formula  symmetry  system  theory  remark  result  experimental value
MgGa6Al  P4/mmm  -  HISS  -  average DOS within approximately ±0.4 eV of the Fermi level 0.310 states/eV per atom  -
MoTe2  P-6m2  sheet, 4 layers  HSE12  -  electron affinity χ 3.6 eV  MoTe2 (P63/mmc): electron affinity 4.14 eV (film, 5.6 nm, UPS valence edge combined with the Tauc gap)
Ba₄SrAu₅  P4/mmm  (110)-oriented surface, 5.5 Å thick film  r²SCAN  doubtful  average DOS within approximately ±0.2 eV of the Fermi level 0.846 states/eV per atom  -
1T-tantalum(IV) telluride  P-3m1  2D form, 2 ML  r2SCAN+D3(BJ)  -  computed band gap Eg 0.0 eV  bulk TaTe2 (C2/m): band gap 0 eV (metallic, no gap)
NbMo2Se6  -  sheet  r²SCAN  -  largest on-site spin moment 0.380 μB  -
HfNb₂C₃  P-3m1  -  LDA  -  average DOS within approximately ±0.4 eV of the Fermi level 0.312 states/eV per atom  -
RuAl2  I4/mmm, No. 139  substitutional Bi on the Al site, 1 of 18 replaced  AM05  doubtful: the moment doesn't fit the electron count, so bands are partly filled on this k-mesh  total spin moment per cell 0.903 μB; largest on-site spin moment 0.117 μB  -
BaSr3Cu2As2O2  Pm  -  AM05  doubtful: it includes the strain energy of another functional's geometry  mixing enthalpy with respect to P21/m Ba₂CuAsO and P21/m Sr₂CuAsO 17.37 meV/atom  -